When B4P3Sb (#156) (-0.5% uniaxial strain along [1-100]) is calculated with r²SCAN, the volume is 13.1 Å³/atom.
We ran SevenNet-l3i5 (machine-learned potential) on Mg2BiS (R-3m) and found that its volume is 22.8 Å³/atom.
We ran HSE06 on Mg3Cu2In (P4/mmm) and found that its volume is 18.2 Å³/atom.
As measured, AuCu3 (Pm-3m) has a volume of 13.08 Å³/atom (diffraction). We ran HSE06 on L12 AuCu3 (#221) and found that its volume is 13.4 Å³/atom.
We ran r²SCAN on Cu2HfS3 (#12) and found that its volume is 18.6 Å³/atom.
When Co2FeSi (Fm-3m) (+0.75% biaxial strain in the (001) plane) is calculated with PBEsol, the volume is 10.7 Å³/atom.
When unstrained NbN (P63/mmc) is measured, the volume is 10.55 Å³/atom (diffraction). When anti-NiAs-type niobium nitride (+0.8% uniaxial strain along [0001]) is calculated with r2SCAN+rVV10, the volume is 10.7 Å³/atom.
We ran HSE06 on Sc2TiGeC (#123) and found that its volume is 16.1 Å³/atom.
We ran MACE-MPA-0 (machine-learned potential) on BaZnIn3 (I-4m2) and found that its volume is 28.8 Å³/atom.
When CaLaIrIn (#38) is calculated with BLYP, the volume is 28.4 Å³/atom.
When PtSnTe3S (P3m1) is calculated with HSE06+D3(BJ), the volume is 24.1 Å³/atom.
When Lu2InGe (#38) is calculated with AM05, the volume is 23.1 Å³/atom.
When Heusler NbNi2Ga (#225) is calculated with r2SCAN+rVV10, the volume is 12.9 Å³/atom.
We ran HSE06 on In4GaP4Sb (Imm2) and found that its volume is 26.2 Å³/atom.
We ran PET-OMat-S (machine-learned potential) on NiRu3Cu8 (#164) and found that its volume is 12.3 Å³/atom.
Experiment gives SrAg4Sb2 (R-3m) a volume of 23.19 Å³/atom (295 K, diffraction). We ran OFR2 on SrAg4Sb2 (#166) and found that its volume is 22.8 Å³/atom.
We ran HSE06 on Ti2Pt (I4/mmm) and found that its volume is 15.7 Å³/atom.
When SrMgAg (#129) is calculated with PBEsol, the volume is 27.6 Å³/atom.
We ran r²SCAN on barium bismuth oxyborate (#12) and found that its volume is 15.7 Å³/atom.
When In3Se (#166) is calculated with r²SCAN, the volume is 26.7 Å³/atom.
We ran r²SCAN on AlGa3Te6 (#1) and found that its volume is 32.4 Å³/atom.
When TiTaMoRu3 (#156) is calculated with PET-MAD-S 1.6 (machine-learned potential), the volume is 15.1 Å³/atom.
We ran r2SCAN+rVV10 on WTi2SiC4 (#156) and found that its volume is 12.3 Å³/atom.
When InAlPAs (Pmm2) (+1% biaxial strain in the (001) plane) is calculated with r²SCAN, the volume is 24.4 Å³/atom.